Simulation summary

Sn2SSeTe2 (P3m1) | LAK (remark: doubtful: it includes the strain energy of another functional's geometry) | heat of formation: 0.09 eV/atom
Ti2ZrNbSi4 (Pm) | PBE | heat of formation: -0.76 eV/atom
MgZn5Se3Te3 (P3m1) | PBEsol | heat of formation: -0.59 eV/atom
bixbyite In2O3 (Ia-3) | revPBE | heat of formation: -1.43 eV/atom; vs experiment: formation enthalpy -925.8 kJ/mol (298 K, Kubaschewski thermochemical tables)
VPd2Te4Se2 (P3m1) | PBE (remark: doubtful: it includes the strain energy of another functional's geometry) | heat of formation: -0.21 eV/atom
Al2SiO5 (Cmcm) | r²SCAN+D3(BJ) (remark: doubtful: it includes the strain energy of another functional's geometry) | heat of formation: -3.19 eV/atom; vs experiment: Al2SiO5 (phase not stated): formation enthalpy -2590.3 kJ/mol, or -3.3558 eV/atom (298 K)
KLaSn2O6 (P4/mmm), started as Cm | MACE-MPA-0+D3(BJ) (machine-learned potential) | heat of formation: -2.39 eV/atom
In2Ga3PAs4 (R3m) | SCAN (remark: doubtful: it includes the strain energy of another functional's geometry) | heat of formation: -0.34 eV/atom
CuInW2O8 (P2) | PBEsol | heat of formation: -1.84 eV/atom
Ni2PCl (P4mm) | rev-vdW-DF2 | heat of formation: -0.18 eV/atom
Ba2LaRuO6 (R-3) | LDA (remark: doubtful: it includes the strain energy of another functional's geometry) | heat of formation: -2.76 eV/atom
MgCd3Hg3Te7 (R3m) | PBEsol | heat of formation: -0.34 eV/atom
Ni4GeSi3 (Pm) | SCAN (remark: doubtful: it includes the strain energy of another functional's geometry) | heat of formation: -0.45 eV/atom
Cd3MnS4 (Amm2) | PBE | heat of formation: -0.61 eV/atom
Zr2CN (Pmmn) | r2SCAN | heat of formation: -1.39 eV/atom
Cd3HgO4 (C2/m) | PBE+D3(BJ) (remark: doubtful: it includes the strain energy of another functional's geometry) | heat of formation: -0.86 eV/atom
Na4MgFe3F12 (Im-3m) | PBE+U | heat of formation: -2.87 eV/atom
Cs2MoCdF6 (Fm-3m) | PBE | heat of formation: -2.32 eV/atom
TiZrO4 (P-4m2) | MACE-MPA-0 (machine-learned potential) | heat of formation: -3.22 eV/atom; vs experiment: TiZrO4 (Pbcn): formation enthalpy -2024.1 kJ/mol (298 K)
FePt2 (P-3m1) | PBE | heat of formation: -0.17 eV/atom
ScTiN2 (P4/mmm), P4/mmm chemical order, 22% hetero-pairs | LAK (remark: doubtful: it includes the strain energy of another functional's geometry) | heat of formation: -1.95 eV/atom
EuCu3Si7 (R-3c) | PBE+U | heat of formation: 0.05 eV/atom
HfZrGe2O8 (P-4m2) | SevenNet-l3i5 (machine-learned potential) | heat of formation: -2.28 eV/atom
InSe (R3m) | SevenNet-l3i5+D3(BJ) (machine-learned potential) | heat of formation: -0.49 eV/atom; vs experiment: formation enthalpy -118 kJ/mol (rhombohedral, 298 K)